Computed values

- Ti5CrC2N4 [P1], neutral H interstitial, 24-atom cell, from the pure elements: DFT (PBEsol) E_f 1.28 eV
- Cs2CdGeTe4 [I-42m], (100) slab, 4.5-Å-thick slab: HISS+SOC (remark: doubtful: it includes the strain energy of another functional's geometry) γ_surf 0.18 J m-2
- Mg3Ir2Ag [P4/mmm], (110) slab, 9.0-Å-thick slab: r2SCAN meta-GGA electron work function 4.28 eV
- tetragonal perovskite SnTiO3 [P4mm]: DFT (PBEsol) median energy of optical transitions 5.472 eV
- Pd5Au2Zn2 [C2/m], (001) slab, 11.3-Å-thick slab: optB86b-vdW D(E) averaged from about 0.2 eV below to about 0.2 eV above EF 0.612 states/eV per atom
- CdGa4O7 [C2/c], neutral gallium monovacancy (site 2 of 2), 24-atom supercell, elemental reference states: r²SCAN+D3(BJ)-ATM E_f 10.13 eV
- CsRbH2Br2Cl2 [C2]: rSCAN (remark: doubtful: it includes the strain energy of another functional's geometry) E_f -1.35 eV atom⁻¹
- IrPt [P4/nmm]: r2SCAN meta-GGA unit-cell parameter a 2.742 Å, lattice parameter c 7.854 Å
- RbLiCl2 [P4/nmm], (100) surface, 9.4 Å film: HSE06 hybrid DFT E_vac − E_VBM 7.40 eV
- VMo2B2 [P4/mbm], (101) slab, 6.9-Å-thick slab: DFT-LDA D(E) averaged from about 0.2 eV below to about 0.2 eV above EF 0.623 states/eV per atom
- AgCu9 [C2/m]: DFT (PBEsol) cell volume per atom 11.9 Å³ per atom
- Cu2SnTe3 [Cm], cadmium-on-copper substitution, sublattice concentration 1/10: HSE06 hybrid DFT (remark: doubtful: it includes the strain energy of another functional's geometry) ΔE_sub 0.02 eV
- Cu2AlBS4 [I-4], tin-on-aluminum substitution, sublattice concentration 1/4: r2SCAN meta-GGA unit-cell parameter a 5.148 Å, lattice parameter c 10.04 Å, ⟨dNN⟩ (dopant site, 4-fold coordination) 2.547 Å, relative change in volume per atom 2.967 %
- BaFe2Se4 [I4/m]: r2SCAN meta-GGA (remark: not the ground state; doubtful) unit-cell parameter a 7.890 Å, lattice parameter c 5.242 Å, mass density 5.750 g/cm³, average nearest-neighbor distance 2.408 Å, closest atom–atom distance 2.240 Å [expt.: a = 8.015, c = 5.494 Å (295 K, powder X-ray diffraction)]
- CaZnAl [Imm2]: r2SCAN meta-GGA cell volume per atom 21.6 Å³ per atom
- Pd2InSb [P-6m2]: r2SCAN meta-GGA D(E) averaged from about 0.4 eV below to about 0.4 eV above EF 0.464 states/eV per atom
- SrCa6Mg2 [P4/mmm], yttrium-on-calcium substitution (site 2 of 3), sublattice concentration 1/24: r2SCAN meta-GGA D(E) averaged from about 0.4 eV below to about 0.4 eV above EF 1.053 states/eV per atom
- SrMg2InSn [I4mm], (100) surface, 11.7 Å film: HSE06 hybrid DFT D(E) averaged from about 0.2 eV below to about 0.2 eV above EF 0.241 states/eV per atom
- CsFeMo2O8 [P-3], neutral cesium interstitial, supercell of 36 atoms: HSE06 hybrid DFT (remark: not the ground state) theoretical largest Eg near the Fermi energy 3.253 eV, theoretical occupied-unoccupied gap 0.000 eV, net spin magnetization integrated over the cell 14 μ_B, maximum spin magnetic moment on a single atom 4.104 μ_B
- beta-LiSn: DFT (PBEsol) D(E) averaged from about 0.4 eV below to about 0.4 eV above EF 0.285 states/eV per atom
- ordered TaW1.5Mo1.5 [Pmm2], niobium-on-molybdenum substitution (next to 4 Mo, 2 Ta and 2 W), sublattice concentration 1/12: r²SCAN+SOC D(E) averaged from about 0.4 eV below to about 0.4 eV above EF 0.452 states/eV per atom
- Ba3SiO5 [I4/mcm], germanium-on-oxygen substitution (next to 6 Ba), sublattice concentration 1/20: PBEsol+SOC net spin magnetization integrated over the cell 2 μ_B, maximum spin magnetic moment on a single atom 0.620 μ_B, magnitude of the largest atomic orbital magnetic moment 0.027 μ_B
- CoPt [P4/nmm], (001) slab, 21.7-Å-thick slab: HSE06 hybrid DFT (remark: doubtful: the cells may be in different spin or electronic states, so their differences needn't come from the stated change) D(E) averaged from about 0.2 eV below to about 0.2 eV above EF 0.347 states/eV per atom, spin polarization P close to the Fermi level -30.14 %, maximum spin magnetic moment on a single atom 2.269 μ_B
- ordered inverse spinel Zn2TiO4, tellurium-on-zinc substitution (6-fold site), sublattice concentration 1/8: r2SCAN meta-GGA unit-cell parameter a 6.073 Å, lattice parameter c 8.547 Å, ⟨dNN⟩ (dopant site, 6-fold coordination) 2.175 Å, relative change in volume per atom 4.487 %
- Zn3Se2Te [I-4m2]: Stillinger-Weber (force field) Hill shear modulus 31.08 GPa, polycrystalline Young's modulus (Hill) 81.80 GPa, stiffness matrix element C11 132.2 GPa, stiffness matrix element C12 45.40 GPa, stiffness matrix element C13 54.66 GPa, stiffness matrix element C33 97.09 GPa
- TaCo2B4 [Immm], (100) surface, 7.6 Å film: optB86b-vdW electron work function 5.35 eV
- Ba4Ta2O9 [P6_3/m], sodium-on-barium substitution (site 2 of 3), sublattice concentration 1/8: MACE-MPA-0 (machine-learned potential) ΔE_sub 2.12 eV
- Ba3InS4Cl [I4/mcm]: HSE06 hybrid DFT theoretical largest Eg near the Fermi energy 3.899 eV, theoretical occupied-unoccupied gap 3.899 eV
- MnSb4Se7 [C2/m], arsenic-on-selenium substitution (next to 1 Mn and 3 Sb), sublattice concentration 1/21: DFT-LDA (remark: not the ground state) net spin magnetization integrated over the cell 14 μ_B, maximum spin magnetic moment on a single atom 4.483 μ_B
- Ti4As3 [I-43d], neutral As interstitial, 28-atom cell: rSCAN D(E) averaged from about 0.4 eV below to about 0.4 eV above EF 0.707 states/eV per atom
- ScFe2SnO6 [R3]: TASK D(E) averaged from about 0.4 eV below to about 0.4 eV above EF 0.458 states/eV per atom, spin polarization P close to the Fermi level -30.80 %, maximum spin magnetic moment on a single atom 3.984 μ_B
- VSnS4 [Imma], (110) slab, 7.4-Å-thick slab: r2SCAN meta-GGA theoretical E_gap 0.00 eV